First-principles data

W2Ru5Co (#38), Mo incorporated on the W sublattice (site 1 of 2), 1 in 8
functional: PET-OMAD-S (machine-learned potential)
substitutional energy: 0.1 eV

SnSb3Te6, I incorporated on the Te sublattice (site 3 of 6) in a sheet, 1 in 12
functional: r2SCAN+D3(BJ)-ATM
remark: doubtful
density of states N(E) averaged over approximately EF ± 0.4 eV: 0.329 states/eV per atom

Zr3NbC2N2 (#166), neutral Zr antisite on the Nb site, 32-atom cell
functional: DFT-PBEsol
density of states N(E) averaged over approximately EF ± 0.4 eV: 0.303 states/eV per atom

V2SnO6 (Cm)
functional: DFT-PBEsol
density of states N(E) averaged over approximately EF ± 0.4 eV: 0.454 states/eV per atom
spin polarisation near the Fermi level: 94.50 %
frequency of the highest optical mode at Γ in the computed cell: 698.2 cm^-1
max. atomic spin moment ms: 0.923 μB

Mg4Se2IBr3 (Cm)
functional: rVV10
hole effective mass (harmonic mean over directions): 0.587 m₀
shear modulus (VRH average): 14.64 GPa
VRH Young's modulus: 37.34 GPa
frequency of the highest optical mode at Γ in the computed cell: 314.1 cm^-1
alloy formation enthalpy from the P-3m1 parent compounds Mg2SeI2 and Mg2SeBr2: 3.071 meV/atom
Poisson's ratio νH in the Hill approximation: 0.275

Fe4Pt4Ni (#139), (110) surface plane, 11.4 Å film
functional: DFT (LDA)
magnetization M: 1.5 μB per atom

monoclinic europium(III) phosphate, neutral Eu interstitial, 24-atom cell, from the pure elements
functional: MACE-MPA-0 (machine-learned potential)
E_f: -3.8 eV

manganese ditelluride (#63), Nb incorporated on the Mn sublattice, 1 in 8
functional: MS0
density of states N(E) averaged over approximately EF ± 0.4 eV: 0.304 states/eV per atom
spin polarisation near the Fermi level: -10.44 %
total magnetic moment per cell: 2.409 μB
max. atomic spin moment ms: 3.612 μB

Cr2TiO4 (#15)
functional: PBEsol+DMFT
highest long-lived on-site d-electron moment in the paramagnetic (PM) phase: 3.848 μB
largest instantaneous d-electron local moment: 3.914 μB

NaZr2TiF11 (#12), O incorporated on the F sublattice (site 1 of 5), 1 in 22
functional: HISS
remark: doubtful
calculated largest gap near EF: 2.793 eV

RbMo3Se3 (#176), (0001) surface plane, 8.9 Å film
functional: DFT-PBEsol
surface formation energy: 1.0 J/m^2

TiZnGa (#194), (11-20) surface plane, 8.4 Å film
functional: DFT-PBEsol
density of states N(E) averaged over approximately EF ± 0.2 eV: 0.710 states/eV per atom

Pd10ZnAg (#12)
functional: DFT-PBEsol
polycrystalline P-wave velocity: 4.718 km/s
speed of sound (shear waves, polycrystal): 2.140 km/s
elastic Debye temperature θD: 294.0 K

ZrTeS4 (P2/m), sheet, 2 layers
functional: EV93
calculated electronic band gap: 1.3 eV

Mg12PtIn3 (#123), Cd incorporated on the In sublattice (site 2 of 2), 1 in 6
functional: optB86b-vdW
remark: doubtful: it includes the strain energy of another functional's geometry
substitutional energy: 0.1 eV

La6Al2O (#225), neutral Al vacancy defect, 36-atom cell
functional: DFT-HSE06
density of states N(E) averaged over approximately EF ± 0.4 eV: 0.802 states/eV per atom

Ru3CuAl2 (P-3m1), (10-10) surface, 14.5 Å film
functional: DFT-PBEsol
WF: 4.7 eV

Zr3Zn4In2 (#12)
functional: DFT-r2SCAN
average volume per atom: 19 Å^3/atom

Mo2Se3Te (#160)
functional: DFT-HSE06
calculated largest gap near EF: 1.016 eV
calculated E_gap (HOMO-LUMO): 1.016 eV
expt.: Mo2Se3Te (alloy, P63/mmc): optical gap = 1.42 eV (1 layer, photoluminescence peak)

6R-CaSi2 (R-3m), (11-20) surface, 5.8 Å film
functional: DFT-PBEsol
surface formation energy: 0.9 J/m^2

LaPd4Zn8 (#12), Ni incorporated on the Zn sublattice (14-fold site), 1 in 16
functional: DFT-r2SCAN
substitutional energy: 0.3 eV

Sc2LiAl2 (#127)
functional: PET-OMAD-S (machine-learned potential)
shear modulus (VRH average): 22.17 GPa
VRH Young's modulus: 58.53 GPa
elastic stiffness c11: 55.77 GPa
elastic stiffness c12: 48.40 GPa
elastic stiffness c13: 50.93 GPa
elastic stiffness c33: 95.21 GPa

Ca2BN2Cl (Pnma)
functional: DFT-HSE06
calculated electronic band gap: 4.5 eV
expt.: band gap = 3.99 eV (powder, diffuse reflectance)

Zr2RuZn (#123), (110) surface plane, 11.5 Å film
functional: DFT-r2SCAN
WF: 4.1 eV

CdZn2S3 (#160), (11-20) surface plane, 5.8 Å film
functional: DFT-r2SCAN
electron affinity: 3.6 eV

MoRuCoSi3 (R3m), Al substituting for Si (next to 4 Co and 6 Si), 1 in 18
functional: DFT-r2SCAN
density of states N(E) averaged over approximately EF ± 0.4 eV: 0.350 states/eV per atom

CuFeSb, (100) slab, about 8 Å thick, with Au for the outermost Cu
functional: DFT-r2SCAN
calculated electronic band gap: 0.0 eV

Ag6InAl (#148)
functional: DFT-HSE06
density of states N(E) averaged over approximately EF ± 0.4 eV: 0.234 states/eV per atom

Ba2AuCu3As4 (C222), Zn substituting for As (site 1 of 3), 1 in 12
functional: GAM
remark: doubtful: it includes the strain energy of another functional's geometry
substitutional energy: 0.4 eV

AlB2-type chromium diboride, Sn incorporated on the Cr sublattice, 25% Sn
functional: r2SCAN+SOC
density of states N(E) averaged over approximately EF ± 0.4 eV: 0.339 states/eV per atom
total magnetic moment per cell: 7.358 μB
max. atomic spin moment ms: 2.602 μB
largest orbital moment magnitude on any atom: 0.017 μB

Ti3TaRu4 (P4/mmm), (110) surface, 10.9 Å film
functional: DFT-HSE06
density of states N(E) averaged over approximately EF ± 0.2 eV: 0.455 states/eV per atom

Mg3PdIn, (001) slab, about 9 Å thick (on the ordered crystal's own axes), with Tl for the outermost In
functional: WC
remark: doubtful
density of states N(E) averaged over approximately EF ± 0.2 eV: 0.539 states/eV per atom